DFT results

We ran HSE06 on the Ti-Pt-Al compound TiPtAl2 (P4/mmm) (keeping the TiCuAl2 lattice) and found that its calculated band gap is 0.00 eV.
When Y2CaS3O (Cm) is calculated with GGA-PBEsol (remark: without LO-TO splitting), the highest optical phonon frequency at Γ is 403 cm^-1.
When CrB-type TaB (under +4.5% shear between [100] and [010]) is calculated with MACE-MPA-0 (machine-learned potential), the lowest ω_opt(Γ) (< 0 if imaginary) is 162.9 cm^-1.
We ran GGA-PBEsol on the Ag-Cu compound AgCu (P63/mmc) and found that its (ρλ)_ab is 13.72 10⁻¹⁶ Ω m² and its ρλ along the c-axis is 10.61 10⁻¹⁶ Ω m².
We ran GGA-PBEsol on the Nb-Zn compound Nb5Zn (P-62m) and found that its formation energy is 0.22 eV per atom.
We ran optPBE-vdW on TiZrHfMg3N6 (C2) and found that its formation energy is -1.55 eV per atom.
When tantalum niobium carbide (Ta5NbC3) (Cm) is calculated with r²SCAN, the formation energy is -0.66 eV per atom.
When MgSnSe2 (R-3m) (at 2 GPa) is calculated with GGA-PBEsol, the cell volume per atom is 22.8 Å³/atom.
We ran BEEF-vdW on barium zinc silver germanide (BaZnAgGe2) (I-4m2) and found that its formation energy is -0.36 eV per atom.
When Ti2Bi5Se12 (C2/m) is calculated with rVV10 (remark: doubtful: it includes the strain energy of another functional's geometry), the formation energy is -0.48 eV per atom.
When ZnCdPbMgTe4 (P2/m) is calculated with r²SCAN, the crystallographic density Dx is 6.589 g/cm3, the avg. NN distance rNN is 2.911 Å, the unit-cell edge length a is 7.577 Å, the lattice parameter b is 4.260 Å, the c lattice constant is 7.646 Å and the β angle of the conventional unit cell is 110.1 deg.
When Sb2S2Se (R-3m) (-1.5% biaxial strain parallel to (0001)) is calculated with rVV10 (remark: without LO-TO splitting), the highest optical phonon frequency at Γ is 268 cm^-1.
When lithium nickel phosphide (LiNi2P2) (I4/mmm) (+1.5% biaxial strain parallel to (001)) is calculated with PET-OMat-S (machine-learned potential), the cell volume per atom is 13.3 Å³/atom. Experimentally, unstrained LiNi2P2 (I4/mmm) has a volume of 13.04 Å³/atom (diffraction).
When the Ta-Rh-Pb compound TaRhPb (F-43m) is calculated with r²SCAN, the cell volume per atom is 20.3 Å³/atom.
We ran LDA on AuH4WNS4 (I-4) (remark: without LO-TO splitting) and found that its highest optical phonon frequency at Γ is 3164 cm^-1.
We ran r²SCAN on SrHN (Cmcm) and found that its orientationally averaged electronic relative permittivity εr,∞ is 3.989 and its orientationally averaged refractive index in the long-wavelength limit is 1.997.
We ran HSE06 on Zn6SeTe3S2 (C2) and found that its calculated band gap is 0.00 eV.
When 10H-SiC (P3m1) is calculated with PET-MAD-S 1.6 (machine-learned potential), the cell volume per atom is 10.4 Å³/atom. As measured, SiC (P3m1) has a volume of 10.34 Å³/atom (diffraction).
When cesium cobalt sulfide (CsCoS2) (Immm) (-2.4% axial strain in the [001] direction) is calculated with GGA-PBEsol, the cell volume per atom is 25.4 Å³/atom.
We ran LDA on GaAlPN (Pmm2) and found that its electronic density of states near the Fermi level (within about 0.2 eV) is 0.080 states/eV per atom, its isotropic shear modulus μ (Hill approximation) is 65.17 GPa, its isotropic Young's modulus in the Voigt–Reuss–Hill (VRH) scheme is 167.8 GPa, its Poisson's ratio (Voigt–Reuss–Hill average) is 0.288, its Vickers hardness HV from an empirical formula is 9.840 GPa and its longitudinal acoustic velocity (polycrystalline average) is 7.450 km s⁻¹.
We ran PET-OMAD-S (machine-learned potential) on the Hf-Pd-Cu-In compound HfPdCuIn (F-43m) and found that its longitudinal acoustic velocity (polycrystalline average) is 4.091 km s⁻¹, its transverse sound velocity vt of the polycrystalline aggregate is 1.908 km s⁻¹ and its elastic-constant Debye temperature TD is 251.0 K.
We ran r²SCAN on PtNO2F6 (Cmmm) (at 6 GPa) and found that its electronic density of states near the Fermi level (within about 0.2 eV) is 0.507 states/eV per atom, its degree of spin polarisation around EF is -92.78 % and its maximum local spin moment is 0.406 Bohr magnetons.
When palladium nickel silicide (Pd3NiSi2) (P-4m2) is calculated with PET-OMat-S (machine-learned potential), the cell volume per atom is 14.9 Å³/atom.
When Cs2MoOF5 (I4mm) (-1.2% biaxial strain in the (001) plane) is calculated with PET-OMat-S+D3(BJ) (machine-learned potential), the cell volume per atom is 21.5 Å³/atom.
When wurtzite CdSe (-1% biaxial strain parallel to (11-20)) is calculated with vdW-DF2, the E(ε) − E(0) is 1.275 meV per atom and the mean in-plane normal stress in the tension-positive convention is -0.539 GPa.
We ran GGA-PBEsol on Mo4GeSi7 (Pmm2) and found that its cell volume per atom is 13.5 Å³/atom.
We ran HSE12s on Co2Ca2Ge2C (C2/m) and found that its cell volume per atom is 16.7 Å³/atom.
We ran PET-OMat-S (machine-learned potential) on V2CoC (R3m) (on the lattice of V2IrC) (remark: without LO-TO splitting) and found that its highest optical phonon frequency at Γ is 684 cm^-1.
When In6AsP2Sb3 (C2/m) is calculated with PET-OMAD-S (machine-learned potential) (remark: without LO-TO splitting), the highest optical phonon frequency at Γ is 220 cm^-1.
We ran rev-vdW-DF2 on strontium magnesium cobalt oxide (Sr3Mg2CoO6) (C2) and found that its calculated band gap is 0.44 eV.
When Al2BP3 (I-4m2) (under +6.75% shear between [001] and [110]) is calculated with GGA-PBEsol (remark: without LO-TO splitting), the highest optical phonon frequency at Γ is 647 cm^-1.
When KGeP (R3m) is calculated with LDA (remark: without LO-TO splitting), the highest optical phonon frequency at Γ is 359 cm^-1.